As measured, CaMoO4 (tetragonal scheelite, I41/a) has a band gap of 3.79 eV (powder, UV-vis diffuse reflectance).
Q: What does DD-PBE0 give for CaMoO4 in Cmcm?
A: The calculated smallest direct gap is 6.276 eV.

Task: estimate the PET-OMat-S (machine-learned potential) result for PbCd2Te3 (lead cadmium telluride) in Cc (remark: doubtful: it relaxed to a cell whose proportions differ from the given one's by over 8%).
Answer: shear modulus (Hill average) 5.13 GPa, Young's modulus (Hill average) 14.49 GPa, Poisson's ratio (Hill average) 0.413, longitudinal speed of sound in a polycrystal 2.486 km/s, transverse speed of sound in a polycrystal 0.955 km/s and elastic Debye temperature 94.18 K

As measured, unstrained BN (F-43m) has a volume of 5.91 Å³/atom (diffraction).
Q: What does PET-MAD-S 1.6 (machine-learned potential) give for w-BN (-2.4% uniaxial strain along [11-20])?
A: The volume is 6 Å³/atom.

Q: What does HSE06 hybrid DFT give for intermetallic ScPt2Cd in Fmmm?
A: The calculated band gap is 0.0 eV.

Task: estimate the DFT (PBEsol) result for CdZn2Te3 (cadmium zinc telluride) in Cc (-0.75% biaxial strain in the (001) plane) (remark: without LO-TO splitting).
Answer: highest zone-center phonon frequency 187 cm-1

Q: What does DFT (PBEsol) give for Ba4 Cl1 F1 N2 in R-3m (remark: doubtful)?
A: The mean electronic relative permittivity is 5.339 and the long-wavelength refractive index (mean over directions) is 2.311.

Q: What does rev-vdW-DF2 give for Cd1 S2 Te2 Zn3 in R3m?
A: The calculated band gap is 0.0 eV.

Task: estimate the r2SCAN meta-GGA result for SrZn2F6 (strontium zinc fluoride) in P-31m (+2% uniaxial strain along [1-100]).
Answer: energy relative to the unstrained cell 1.028 meV/atom and uniaxial stress, positive in tension 1.176 GPa

Task: estimate the PET-OMat-S (machine-learned potential) result for intermetallic Ag3Ga in Pm-3m (remark: without LO-TO splitting).
Answer: highest zone-center phonon frequency 150 cm-1

Task: estimate the GFN1-xTB (tight binding) result for Al2 As1 In1 P2 in I-4m2 (-3.6% uniaxial strain along [110], other dimensions held).
Answer: energy relative to the unstrained cell 9.581 meV/atom and uniaxial stress, positive in tension -3.801 GPa

Q: What does r2SCAN meta-GGA give for intermetallic YZrSn in P4/nmm (on the lattice of YZrBi) (remark: without LO-TO splitting)?
A: The highest zone-center phonon frequency is 216 cm-1.

Q: What does DSH give for Hf2 N2 Se1 in P63/mmc (+1.5% biaxial strain in the (0001) plane, other dimensions held)?
A: The calculated band gap is 1.6 eV.

Task: estimate the optB86b-vdW result for B2 Ga3 P3 Sb2 in R3m (-0.5% biaxial strain in the (0001) plane).
Answer: density of states within about 0.2 eV of the Fermi level 0.119 states/eV per atom

Q: What does MACE-MPA-0 (machine-learned potential) give for Ti3VGa2N2 in P3m1?
A: The volume is 13 Å³/atom.

In the lab, unstrained Mn3Ge (D0_22, I4/mmm) shows a saturation moment per atom of 0.23 μB (298 K, composition Mn3.4Ge).
Task: estimate the r2SCAN meta-GGA result for Mn3Ge in I4/mmm (-1% biaxial strain in the (100) plane) (remark: not the ground state).
Answer: net magnetic moment 2.3 μB/atom

Task: estimate the HSE06 hybrid DFT result for Zr5Al in Cmmm.
Answer: density of states within about 0.4 eV of the Fermi level 0.832 states/eV per atom, shear modulus (Hill average) 43.26 GPa, Young's modulus (Hill average) 113.2 GPa, highest zone-centre vibration of the computed cell 244.3 cm⁻¹, Poisson's ratio (Hill average) 0.309 and longitudinal speed of sound in a polycrystal 5.051 km/s